First-principles data

Within PET-MAD-S 1.6+D3(BJ) (machine-learned potential), MgZn4S3Se2 (space group No. 160) (biaxial ε∥ = -1.6%, (0001) plane) is found to have a V/N of 21 Å3/atom. InGa3As2Sb2 (space group No. 156) was studied in PBE, where its V/N equals 28 Å3/atom. zinc-blende InP (space group F-43m) was studied in r²SCAN, where its V/N equals 26 Å3/atom. In the lab, InP (F-43m) shows a volume of 25.41 Å³/atom (diffraction). Within PBEsol, BaZrO2Cl2 (space group No. 99) (under 16 GPa pressure) is found to have a V/N of 16 Å3/atom. HNiO2 (space group No. 63) was studied in PET-OMat-S (machine-learned potential), where its V/N equals 8 Å3/atom. GaSbSe2Te (space group R3m) was studied in PBE+D3(BJ), where its V/N equals 25 Å3/atom. SnGe5Se6 (space group No. 6) was studied in PBEsol, where its V/N equals 23 Å3/atom. Al2InGaO6 (space group No. 146) (under 4 GPa pressure) was studied in MACE-MPA-0+D3(BJ) (machine-learned potential), where its V/N equals 10 Å3/atom.